{"formula": "SrPbKr₂F₆", "sg": "Fm-3m", "xc": "r²SCAN", "enthalpy of formation [eV atom⁻¹]": -2.31}
{"formula": "rubidium lithium fluoride (RbLiF₂)", "sg": "Fd-3m", "xc": "GGA-PBE", "ρ_calc [g/cm³]": 3.08, "energy relative to competing phases [meV atom⁻¹]": 144, "cohesive energy of the solid [eV atom⁻¹]": 3.83}
{"formula": "yttrium silver selenide (YAgSe₂)", "sg": "P-3m1", "xc": "HSEsol", "computed energy band gap [eV]": 1.73}
{"formula": "lead hafnium fluoride (PbHfF₆)", "sg": "Cmme", "xc": "r²SCAN", "enthalpy of formation [eV atom⁻¹]": -3.54}
{"formula": "LiSc3Al2", "sg": "P4/nmm", "xc": "r²SCAN", "ρ_calc [g/cm³]": 2.74, "energy relative to competing phases [meV atom⁻¹]": 16, "cohesive energy of the solid [eV atom⁻¹]": 3.80, "total density of states (TDOS) at E_F [per eV per atom]": 0.60}
{"formula": "lutetium iron oxide (Lu₂FeO₅)", "sg": "C2/c", "xc": "r2SCAN+U", "ρ_calc [g/cm³]": 8.48, "energy relative to competing phases [meV atom⁻¹]": 102}
{"formula": "Li2Si2O5", "sg": "Aea2", "xc": "r²SCAN", "ρ_calc [g/cm³]": 2.52, "energy relative to competing phases [meV atom⁻¹]": 7, "cohesive energy of the solid [eV atom⁻¹]": 5.79, "experimental value": "Li2Si2O5 (Cc): density 2.454 g/cm³"}
{"formula": "MgNi₂Ga intermetallic", "sg": "Fm-3m", "xc": "r²SCAN", "ρ_calc [g/cm³]": 7.01, "cohesive energy of the solid [eV atom⁻¹]": 3.77, "total density of states (TDOS) at E_F [per eV per atom]": 0.56}
{"formula": "tungsten iron boride (WFeB)", "sg": "Pnma", "xc": "r²SCAN", "enthalpy of formation [eV atom⁻¹]": -0.30}
{"formula": "NaH2SO4(HSO4)", "sg": "P1", "xc": "r2SCAN+rVV10", "net magnetization [μB/atom]": 0.00}
{"formula": "NaHTe", "sg": "P2₁/m", "xc": "r²SCAN", "enthalpy of formation [eV atom⁻¹]": -0.49}
{"formula": "cesium manganese fluoride (Cs₃MnF₅)", "sg": "P4/mmm", "case": "compare: mixture", "xc": "PBEsol against the same mixture", "PBEsol energy relative to the mixture of competing phases [meV atom⁻¹]": 3}
{"formula": "Mn₃In intermetallic", "sg": "P6₃/mmc", "xc": "r²SCAN", "ρ_calc [g/cm³]": 6.91, "energy relative to competing phases [meV atom⁻¹]": -11, "cohesive energy of the solid [eV atom⁻¹]": 3.05, "total density of states (TDOS) at E_F [per eV per atom]": 0.63}
{"formula": "sodium niobium oxide (NaNb₃O₆)", "sg": "Immm", "xc": "r²SCAN", "mean atomic volume [Å³ per atom]": 11.9}
{"formula": "PtPb₂ intermetallic", "sg": "I4/mmm", "xc": "r²SCAN", "net magnetization [μB/atom]": 0.00}
{"formula": "wurtzite MnO", "sg": "P6₃mc", "xc": "r2SCAN+rVV10", "maximum atomic magnetic moment μ_max [μ_B]": 3.86, "J_s [T]": 0.00, "ferromagnetic stabilization energy relative to the lowest competing magnetic order [meV per magnetic atom]": -238, "experimental value": "MnO (rocksalt with rhombohedral distortion below the Neel temperature, Fm-3m): ordered moment 4.892 μB (for Mn)"}
{"formula": "MoB", "sg": "P-6m2", "xc": "r²SCAN", "net magnetization [μB/atom]": 0.00}
{"formula": "CsMoCl3", "sg": "C2/c", "xc": "r2SCAN+U", "maximum atomic magnetic moment μ_max [μ_B]": 2.76, "J_s [T]": 0.00, "ferromagnetic stabilization energy relative to the lowest competing magnetic order [meV per magnetic atom]": -59}
{"formula": "BiTeCl", "sg": "P6₃mc", "xc": "r2SCAN+rVV10", "ρ_calc [g/cm³]": 6.23, "energy relative to competing phases [meV atom⁻¹]": -27, "cohesive energy of the solid [eV atom⁻¹]": 2.84}
{"formula": "SrVNiAs2", "sg": "P4/nmm", "xc": "r²SCAN", "ρ_calc [g/cm³]": 5.90, "cohesive energy of the solid [eV atom⁻¹]": 4.15, "total density of states (TDOS) at E_F [per eV per atom]": 0.51}
{"formula": "lithium niobium sulfide (Li₃NbS₄)", "sg": "Pmn2₁", "xc": "r²SCAN", "enthalpy of formation [eV atom⁻¹]": -1.28}
{"formula": "CrBO3", "sg": "R-3c", "xc": "GGA-PBE", "modulus of rigidity [GPa]": 111.4, "E [GPa]": 280}
{"formula": "Ba₃Lu₂O₅S", "sg": "P4/mmm", "xc": "r²SCAN", "enthalpy of formation [eV atom⁻¹]": -3.21}
{"formula": "FeF5", "sg": "Cmcm", "xc": "r2SCAN+U", "enthalpy of formation [eV atom⁻¹]": -1.71}